crystal; space group; case; method; remark; theoretical energy gap [eV]; expt.
TiAg6Al5; Cmmm; -; DFT-r2SCAN; -; 0.0; -
CoPt5; Amm2; -; DFT-PBEsol; -; 0.0; -
C4H2N2O4; P2_1/c; at 3 GPa; HSEsol; -; 3.6; -
Pb6CdS7; I4/mmm; -; DFT-HSE06; -; 1.2; -
α-Sn; Fd-3m; -; MS0; -; 0.0; band gap = 0.0 eV (α, 300 K)
Fe14CoNi; I4/mmm; +2% biaxial strain in the (001) plane; DFT-r2SCAN; -; 0.0; -
lithium hexahydridoplatinate(IV) (Li2PtH6); Fm-3m; -; vdW-DF-C09; -; 2.6; -
LiYbCu2P2; P-3m1; -; DFT-r2SCAN; -; 0.0; -
Ge3ZnS3Se; R3m; -; DFT-HSE06; -; 0.2; -
beta-moly disilicide; -; -0.5% uniaxial strain along [11-20]; DFT-HSE06; -; 0.5; -
CdZnPbO4; P2/m; on the lattice of CdZnSnO4; DFT (LDA); doubtful: the gap is so narrow that the bands may be crossed or inverted; 0.1; -
Co2Pt3Ni2; I4mm; -1.2% uniaxial strain along [110]; DFT-PBEsol; -; 0.0; -
α-strontium monoaluminate; -; -1% biaxial strain in the (010) plane; DFT-r2SCAN; -; 5.0; unstrained SrAl2O4 (P21): optical gap = 6.5 eV (onset of fundamental absorption in VUV spectra)
BaAu2; Imma; on the lattice of BaHg2; WC; -; 0.0; -
ordered Sn0.25Ge0.75O2; C2/m; +2% uniaxial strain along [100]; DFT-PBEsol; -; 1.2; -
Ti2MoTe6; C2/m; -; DFT-HSE06; -; 0.0; -
Si; C2/m; -; DFT-HSE06; -; 1.2; Si (diamond cubic, Fd-3m): band gap = 1.12 eV (300 K, absorptance spectroscopy with Tauc analysis)
Nb6MoCo; Pmmm; -; DFT-PBEsol; -; 0.0; -
C6H7BrO3; P1; -; rVV10; -; 4.2; -
AlAu3O6; C2/m; +1% uniaxial strain along [010], other dimensions held; DFT-r2SCAN; -; 1.1; -
Hf4CrN4; I4/m; -; DFT-HSE06; -; 0.0; -
Cd2GeSe4; C2; -; MN12-SX; -; 1.7; -
MgZn2SSe2; Cmc2_1; -; r²SCANh; -; 3.3; -
C10H8N2O2Se; P-1; -; DD-RSH-CAM; -; 4.4; -